formula; space group; system; method; remark; result; experiment
L12 Pt3Ga; -; -; r2SCAN meta-GGA; -; "DOS(EF) 0.680 states/eV per atom; ⟨vF⟩ 3.500 10⁵ m/s"; -
Ba2CrReO6; Fm-3m; -; DFT (PBE); doubtful; "electronic density of states near the Fermi level (within about 0.2 eV) 0.294 states/eV per atom; spin polarisation near the Fermi level -99.13 %; largest local spin magnetic moment μ_spin 2.085 μ_B"; -
MoSn2S3Se3; Cm; -; r2SCAN+rVV10; -; E_f -0.48 eV/atom; -
RuPtNiSi6; P3m1; -; r2SCAN meta-GGA; -; theoretical Eg 0.00 eV; -
rhombohedral BiFeO3; R3c; at 5 GPa; mBJ; -; largest local spin magnetic moment μ_spin 3.997 μ_B; BiFeO3 (R3c): ordered moment = 3.9 μB (for Fe, give or take 0.2, including the spin that spreads onto neighbouring oxygen, at 5 K, by inelastic neutron scattering, on a single crystal)
PdNi; P-3m1; under biaxial strain of -3% in the (0001) plane, other dimensions fixed; DFT (PBE); -; "electronic density of states near the Fermi level (within about 0.2 eV) 1.811 states/eV per atom; ⟨vF⟩ 2.326 10⁵ m/s; spin polarisation near the Fermi level -71.26 %; largest local spin magnetic moment μ_spin 0.792 μ_B"; -
In2TeSe; -; 2D form; PBEsol+D3(BJ); -; average in-plane Young's modulus of the sheet 48.68 N/m; -
AlTaO4; Cmmm; at 9 GPa; DFT-LDA; -; theoretical minimum direct band gap 1.731 eV; -
Au2CuIn3Sn6; P3m1; +1.6% biaxial strain in the (0001) plane; PET-OMat-S (machine-learned potential); -; "E_strain 1.845 meV/atom; average in-plane normal stress (+ tensile, − compressive) 0.725 GPa"; -
InAl2F9; P4/mmm; at 6 GPa; DFT-LDA; -; theoretical minimum direct band gap 5.414 eV; -
ZrTi7N4; Cm; -1% biaxial strain in the (001) plane; DFT-LDA; -; theoretical Eg 0.00 eV; -
TiSi3C4; P-4m2; +2.4% uniaxial strain along [001]; DFT (PBEsol); -; V/N 11.1 Å³/atom; -
LuScAl2O6; Imm2; -; SevenNet-l3i5 (machine-learned potential); -; E_f -3.25 eV/atom; -
Ta2NbW2C5; C2/m; [001] axis strained by +1.5%, remaining dimensions unchanged; r2SCAN meta-GGA; -; "average distance from each atom to its closest neighbor 2.187 angstrom; shortest bond length from W to its first coordination sphere 2.145 angstrom; longest center-to-vertex distance in the W coordination polyhedron 2.342 angstrom"; -
epsilon-W2C; -; +3% (0001) biaxial strain; DFT (PBE); -; theoretical Eg 0.00 eV; unstrained W2C (hexagonal): band gap = 0 eV (a metal, no gap)
TaTi3Si4; Pmmm; -; DFT (PBE); -; electronic density of states near the Fermi level (within about 0.2 eV) 0.609 states/eV per atom; -
YGaN2; P-4m2; -; PBE0; -; theoretical Eg 2.26 eV; -
rock-salt GeSe; Fm-3m; -; PET-OMat-S (machine-learned potential); -; "speed of sound (longitudinal, polycrystalline) 4.052 km s⁻¹; shear sound speed (polycrystalline) 2.395 km s⁻¹; θD^el 278.6 K"; -
PbSnS2; Imma; -; DFT (PBE); doubtful: it includes the strain energy of another functional's geometry; E_f -0.47 eV/atom; -
NaCl-type CsF; -; +3% (001) biaxial strain; DFT (PBE); -; "E_strain 5.118 meV/atom; average in-plane normal stress (+ tensile, − compressive) 1.040 GPa"; -
TaNb3W4Mo4; Cm; -; PBE+rVV10L; doubtful: it includes the strain energy of another functional's geometry; E_f -0.05 eV/atom; -
BaFe2P2I2; Immm; no spin; DFT (PBEsol); doubtful; E − EFM (reference started ferromagnetic) 66.82 meV per Fe atom; -
zinc-blende HgSe; F-43m; +2.4% biaxial strain in the (001) plane; r2SCAN meta-GGA; doubtful: differences from other cells or methods may come from unequal k-meshes, smearings or other settings; wavenumber of the lowest-lying optical phonon at the Brillouin zone centre (negative if imaginary) 105.7 cm⁻¹; -
In2SbAs; P-4m2; at 4 GPa; DFT (PBE); -; V/N 30.5 Å³/atom; -
HfNb3N4; Pmm2; -1.5% biaxial strain in the (010) plane; PET-MAD-S 1.6 (machine-learned potential); -; V/N 10.6 Å³/atom; -
CaH4MgO4; -; 2D form; DFT (PBE); -; "vertical distance between the top and bottom atoms 4.131 angstrom; lattice parameter along the a axis 3.382 angstrom; unit-cell edge length b 5.941 angstrom; mean Mg-site bond distance (CN = 6) 2.156 angstrom"; -
cubic AlAs; -; uniaxial [111] strain of -0.75%; WC; -; direction-averaged hole mass mh (harmonic mean) 0.231 mₑ; -
Al2AsSb; R3m; -4.5% uniaxial strain along [0001]; DFT (PBE); without LO-TO splitting; highest Γ-point phonon frequency 366 cm⁻¹; -
BaCaPt3O8; R3m; -; DFT-LDA; -; "lattice parameter along the a axis 6.324 angstrom; unit-cell parameter c 15.70 angstrom; crystal density 8.159 g/cm3; average distance from each atom to its closest neighbor 2.069 angstrom"; -
Co3O4; Fd-3m; +0.8% (111) biaxial strain; PW91; -; largest local spin magnetic moment μ_spin 2.258 μ_B; unstrained Co3O4 (normal spinel, Fd-3m): ordered moment = 3.02 μB (for Co)
SnSi3O8; P-4m2; -; r2SCAN meta-GGA; -; E_f -2.54 eV/atom; -
Sr2Co2O5; P4/mmm; spin-polarized, FM; DFT (PBEsol); -; net spin moment 0.59 μB per atom; -